[r2SCAN+D3(BJ)] C10H12N2O8S2 (P-1): unit-cell parameter a = 6.820 Å, unit-cell parameter b = 6.901 Å, unit cell dimension c = 7.881 Å, density = 1.698 g/cm3, mean nearest-neighbor separation = 1.185 Å
[vdW-DF2] TiTa₂VS₈ (P2/m, No. 10), on the lattice of HfTa2VS8: net magnetization = 0.15 μB per atom
[HSE06@PBE] GeHf5N8 (F-43m): computed energy band gap = 1.87 eV
[PBEsol] Rb3TlNa2Li2Te4 (Fmm2): computed energy band gap = 2.07 eV
[HISS] Ba₂CoPtN (P4/mmm, No. 123), at 4 GPa: computed energy band gap = 0.00 eV
[vdW-DF-cx] Ti (Fm-3m): volume per atom = 16.9 Å³/atom [measured: Ti (P63/mmc): volume 17.66 Å³/atom (diffraction)]
[HSE06] β-USi₂ (P6/mmm, No. 191), +2% biaxial strain in the (10-10) plane: computed energy band gap = 0.00 eV
[r2SCAN] MgNi₂ (Pnma, No. 62): DOS within ~0.4 eV of E_F = 0.914 states/eV per atom
[PBEsol] Sr₂Ni₄GeP₃ (Amm2, No. 38) (remark: doubtful: it relaxed to a cell whose proportions differ from the given one's by over 8%): volume per atom = 15.7 Å³/atom
[r2SCAN] ordered As₂S₁.₅Te₁.₅, isolated sheet, -3% biaxial strain in its plane (remark: doubtful): electron affinity (EA) = 4.96 eV
[r2SCAN] PtSeO₄ (Cmcm, No. 63): conduction-band effective mass = 0.49 m0
[r2SCAN] FePdNi₆ (P4/mmm, No. 123): volume per atom = 11.3 Å³/atom
[PBEsol] beta-AgGaO₂, +0.5% biaxial strain in the (100) plane: computed direct band gap = 0.302 eV [measured: unstrained AgGaO2 (Pna21): band gap 2.19 eV (powder)]
[MS-PBEl] Sn₂Si₂CGe₃ (Cmm2, No. 35), +3% shear strain between [001] and [010]: DOS within ~0.2 eV of E_F = 0.136 states/eV per atom
[PBEsol] PdCo₃GeSi₃ (R3, No. 146), at 5 GPa: DOS within ~0.2 eV of E_F = 0.433 states/eV per atom
[SevenNet-0 (machine-learned potential)] LaMg₂Si₂ (P-3m1, No. 164): K_0 = 51 GPa
[PBEsol] ordered Ag₂Cd₀.₅Hg₀.₅SnS₂Se₂ (P1, No. 1), at 1 GPa (remark: doubtful: the gap is so narrow that the bands may be crossed or inverted): computed energy band gap = 0.02 eV
[r2SCAN] ilmenite LiNbO₃, +0.75% uniaxial strain along [1-100] (remark: doubtful): conduction-band effective mass = 2.60 m0
[r2SCAN] B-Ta₂O₅: computed direct band gap = 3.791 eV [measured: Ta2O5 (Amm2): band gap 4.0 eV (powder, diffuse reflectance)]
[SevenNet-l3i5 (machine-learned potential)] H₄Pb₂CuO₄I₂ (P4mm, No. 99): volume per atom = 18.3 Å³/atom
[HSE06] CuHg₂AlTe₄ (Pmn2₁, No. 31), -1% uniaxial strain along [100]: computed direct band gap = 0.936 eV, median optical transition energy = 4.186 eV
[PET-MAD-S 1.6 (machine-learned potential)] ScAgHfTe₄ (Imma, No. 74) (remark: without LO-TO splitting): ω_max(Γ) = 235 1/cm
[HSE06] AgMnPO₅ (P-1, No. 2): computed energy band gap = 1.10 eV
[MACE-MPA-0 (machine-learned potential)] SrRu2Sn2 (I4/mmm): formation energy = -0.23 eV per atom
[PET-OMat-S+D3(BJ) (machine-learned potential)] ordered YGa₀.₅Al₀.₅N₂ (C2/m, No. 12): K_0 = 182 GPa
[HSE06] LaPdPtGe₂ (I-4m2, No. 119): K_0 = 120 GPa
[PBEsol] W2Ru5Ir (Amm2): wavenumber of the lowest-lying optical phonon at the Brillouin zone centre (negative if imaginary) = 105.4 1/cm
[GAM] Ta₅Ga₃ (I4/mcm, No. 140): DOS within ~0.4 eV of E_F = 0.593 states/eV per atom
[PBEsol] KLaZrSnO₆ (P-42c, No. 112): energy relative to the ordered I-4 structure = 8.742 meV per atom
[HSE06] MgVO₃ (Cmcm, No. 63): strong-absorption onset (α = 10 μm⁻¹) = 4.269 eV, R at 589 nm = 7.901 %, refractive index n (λ = 589 nm) = 1.782, extinction coefficient at 589 nm = 0.000, refractive index n (λ = 193 nm) = 2.162, extinction coefficient at 193 nm = 0.003
[PET-MAD-S 1.6+D3(BJ) (machine-learned potential)] CsScZnF₆ (P312, No. 149): Voigt–Reuss–Hill shear modulus = 12.99 GPa, Young's modulus (Voigt–Reuss–Hill average) = 34.85 GPa, C11 = 69.00 GPa, C12 = 40.62 GPa, C13 = 23.01 GPa, C33 = 40.24 GPa
[r2SCAN] CaAgBi (P4/nmm): formation energy = -0.63 eV per atom